Simulation summary

* CeHf (space group R3̄m): PET-OMat-S (machine-learned potential) (remark: without LO-TO splitting) highest optical phonon frequency at Γ 100 cm-1
* BaBeTe₂ (space group P3m1): DFT-PBEsol (remark: without LO-TO splitting) highest optical phonon frequency at Γ 432 cm-1
* MoSSe, nanosheet, +3% equibiaxial in-plane strain: DFT-r2SCAN (remark: without LO-TO splitting) highest optical phonon frequency at Γ 410 cm-1
* WTaAl₁₀ (space group P312): PET-OMat-S (machine-learned potential) (remark: without LO-TO splitting) highest optical phonon frequency at Γ 374 cm-1
* MoSeTe (space group P6̄m2), -3% isotropic strain within the (0001) plane: rev-vdW-DF2 (remark: without LO-TO splitting) highest optical phonon frequency at Γ 340 cm-1
* tantalum diselenide, nanosheet, in-plane uniaxial ε = -2%, ⊥ shortest lattice translation: DFT-PBEsol (remark: without LO-TO splitting) highest optical phonon frequency at Γ 263 cm-1
* TaRuRhCo (space group Pmmm): PET-OMat-S (machine-learned potential) (remark: without LO-TO splitting) highest optical phonon frequency at Γ 221 cm-1
* tungsten ditelluride, nanosheet: DFT-PBEsol (remark: without LO-TO splitting) highest optical phonon frequency at Γ 247 cm-1
* La₂SSe₂ (space group P6̄m2): PBE+D4 (remark: without LO-TO splitting) highest optical phonon frequency at Γ 326 cm-1
* CaSrTi₂O₆ (space group P4/mmm): rigid-ion Morse (force field) (remark: without LO-TO splitting) highest optical phonon frequency at Γ 798 cm-1
* SrGaGeH (space group P3m1), +1% isotropic strain within the (101̄0) plane: DFT-PBE (remark: without LO-TO splitting) highest optical phonon frequency at Γ 1081 cm-1
* lanthanum yttrium oxide (space group P3m1): DFT-PBEsol (remark: without LO-TO splitting) highest optical phonon frequency at Γ 492 cm-1
* W₃Mn (space group Pm3̄n): MACE-MPA-0 (machine-learned potential) (remark: without LO-TO splitting) highest optical phonon frequency at Γ 145 cm-1
* Ga₂SeS (space group R3m): PET-MAD-S 1.6+D3(BJ) (machine-learned potential) (remark: without LO-TO splitting) highest optical phonon frequency at Γ 340 cm-1; vs measured: GaSe0.5S0.5 (alloy, layered hexagonal, P63/mmc): highest zone-centre phonon = 340 cm⁻¹ (Raman spectroscopy)
* CsCl-type PdAl: revPBE (remark: without LO-TO splitting) highest optical phonon frequency at Γ 220 cm-1
* BaSrIrO₄ (space group I4mm): MACE-MPA-0 (machine-learned potential) (remark: without LO-TO splitting) highest optical phonon frequency at Γ 555 cm-1
* Y₂TaNbO₈ (space group C2): MACE-MPA-0 (machine-learned potential) (remark: without LO-TO splitting) highest optical phonon frequency at Γ 774 cm-1
* CaZr₂Pb₂ (space group P4/nmm): MACE-MPA-0 (machine-learned potential) (remark: without LO-TO splitting) highest optical phonon frequency at Γ 144 cm-1
* cinnabar-type HgSe (space group P3221), +2.25% biaxial strain in the (0001) plane, other dimensions held: PBE+D3(BJ) (remark: without LO-TO splitting) highest optical phonon frequency at Γ 212 cm-1; vs measured: unstrained HgSe (F-43m): highest zone-centre phonon = 133 cm⁻¹ (90 K, Raman scattering)
* AlGaS₃ (space group R32): DFT-PBEsol (remark: without LO-TO splitting) highest optical phonon frequency at Γ 395 cm-1
* sodium phosphide (space group Fm3̄m): DFT-PBEsol (remark: without LO-TO splitting) highest optical phonon frequency at Γ 202 cm-1
* GeSnSe4 (space group Imma): MACE-MPA-0 (machine-learned potential) (remark: without LO-TO splitting) highest optical phonon frequency at Γ 195 cm-1
* TiPtSi (space group F-43m): DFT-PBE (remark: without LO-TO splitting) highest optical phonon frequency at Γ 282 cm-1
* Sn₄Si₃C (space group Pm): rev-vdW-DF2 (remark: without LO-TO splitting) highest optical phonon frequency at Γ 713 cm-1
* In3GaSe3S (space group P3m1), at 2 GPa: PET-OMAD-S+D3(BJ) (machine-learned potential) (remark: without LO-TO splitting) highest optical phonon frequency at Γ 297 cm-1
* Ag3CuI4 (space group R-3m): GFN1-xTB (tight binding) (remark: without LO-TO splitting) highest optical phonon frequency at Γ 130 cm-1
* molybdenum ditelluride, nanosheet, -0.5% equibiaxial in-plane strain: Stillinger-Weber (force field) (remark: without LO-TO splitting) highest optical phonon frequency at Γ 331 cm-1
* ScAlP₂ (space group P3m1): PET-OMAD-S (machine-learned potential) (remark: without LO-TO splitting) highest optical phonon frequency at Γ 386 cm-1
* Cu₂HgSiO₄ (space group P3̄m1): SevenNet-l3i5 (machine-learned potential) (remark: without LO-TO splitting) highest optical phonon frequency at Γ 669 cm-1
* Ga₅AlN₆ (space group Cm): PET-OMAD-S+D3(BJ) (machine-learned potential) (remark: without LO-TO splitting) highest optical phonon frequency at Γ 727 cm-1
* PbCO₄ (space group P4/nbm): MACE-MPA-0 (machine-learned potential) (remark: without LO-TO splitting) highest optical phonon frequency at Γ 914 cm-1
* BiSbSTe₂ (space group R3m): r2SCAN+rVV10+SOC (remark: without LO-TO splitting) highest optical phonon frequency at Γ 206 cm-1